Al2AsBi (P3m1) / LDA (remark: doubtful) / polycrystalline shear modulus in the Voigt-Reuss-Hill approximation: 29.00 GPa / Hill-averaged Young's modulus: 74.49 GPa / elastic modulus C11: 98.21 GPa / elastic modulus C12: 45.20 GPa / elastic modulus C13: 27.21 GPa / elastic modulus C33: 121.9 GPa
intermetallic Li4Rh2MgPb (#160) / MACE-MPA-0 (machine-learned potential) / polycrystalline shear modulus in the Voigt-Reuss-Hill approximation: 20.33 GPa / Hill-averaged Young's modulus: 54.23 GPa / elastic modulus C11: 98.10 GPa / elastic modulus C12: 39.82 GPa / elastic modulus C13: 26.14 GPa / elastic modulus C33: 108.9 GPa
In2PAs (#156) / PBE / polycrystalline shear modulus in the Voigt-Reuss-Hill approximation: 27.13 GPa / Hill-averaged Young's modulus: 69.54 GPa / elastic modulus C11: 91.89 GPa / elastic modulus C12: 38.25 GPa / elastic modulus C13: 27.56 GPa / elastic modulus C33: 107.6 GPa
gallium antimonide-I / r2SCAN / polycrystalline shear modulus in the Voigt-Reuss-Hill approximation: 31.86 GPa / Hill-averaged Young's modulus: 79.42 GPa / elastic modulus C11: 83.52 GPa / elastic modulus C12: 36.60 GPa / elastic modulus C44: 39.10 GPa; vs observed: shear modulus = 34 GPa (polycrystal, 298 K), Young's modulus = 76 GPa (cubic, 298 K), C11 = 89.7 GPa (302 K, ultrasonic pulse-echo), C12 = 40.4 GPa (cubic, 298 K), C44 = 43.16 GPa (298 K, ultrasonic wave velocities)